- wurtzite ZnO: HSE06@PBE computed band gap 2.52 eV [measured: band gap = 3.35 eV (300 K)]
- ordered Ga<sub>0.5</sub>Al<sub>0.5</sub>P in No. 216: GFN1-xTB (tight binding) energy relative to the R3m order 0.022 meV/atom
- NiOCl, sheet: LDA density of states within about 0.2 eV of the Fermi level 0.741 states/eV per atom
- kesterite-type Cu<sub>2</sub>HgSnSe<sub>4</sub>, biaxial ε<sub>∥</sub> = +1%, (001) plane: SevenNet-l3i5 (machine-learned potential) volume 25.7 Å³/atom [measured: unstrained Cu2HgSnSe4 (I-42m): volume = 24.25 Å³/atom (diffraction)]
- HfTaC<sub>2</sub> in No. 123: PET-OMAD-S (machine-learned potential) lowest optical phonon at the zone centre (negative if imaginary) 152.3 cm⁻¹
- anti-Ruddlesden-Popper Sr<sub>4</sub>Sb<sub>2</sub>O, cell parameters taken from Sr<sub>4</sub>Bi<sub>2</sub>O: HSE06@PBE computed band gap 1.72 eV
- Fe in No. 229, Fmmm input geometry: LDA density 8.917 g/cm³, mean distance to the nearest neighbour 2.382 Å, lattice constant a 2.750 Å, shortest distance from Fe to another atom 2.382 Å [measured: density = 7.87 g/cm³ (α, bcc, 298 K), a = 2.867 Å (bcc, 298 K, X-ray diffraction)]
- PbBr2 in Pnma, +2% uniaxial strain along [100], other dimensions held: r²SCAN+rVV10 energy relative to the unstrained cell 0.917 meV/atom, uniaxial stress, positive in tension 0.514 GPa
- Ge<sub>2</sub>Bi<sub>2</sub>Te<sub>5</sub> in No. 160: rev-vdW-DF2 lattice constant a 4.287 Å, lattice constant c 54.01 Å, density 6.961 g/cm³, mean distance to the nearest neighbour 2.990 Å [measured: Ge2Bi2Te5 (trigonal, P-3m1): density = 7.28 g/cm³ (87 K, from X-ray cell)]
- Ba<sub>3</sub>ZrNbSnO<sub>9</sub> in No. 38: PBE density 6.472 g/cm³, mean distance to the nearest neighbour 2.246 Å, lattice constant a 4.191 Å, lattice constant b 5.924 Å, lattice constant c 17.75 Å, mean distance from the Nb site to its 6 nearest neighbours 2.070 Å
- HfSSe in No. 156, uniaxial strain ∥ [1-100]: -1.5%: PBE+D3(BJ) volume 22.6 Å³/atom
- rutile VO<sub>2</sub> in No. 136, biaxial ε<sub>∥</sub> = +0.75%, (110) plane: CHGNet 0.3.0 (machine-learned potential) (remark: doubtful: it relaxed to a cell whose proportions differ from the given one's by over 8%) energy relative to the unstrained cell 1.369 meV/atom, mean in-plane stress, positive in tension 2.997 GPa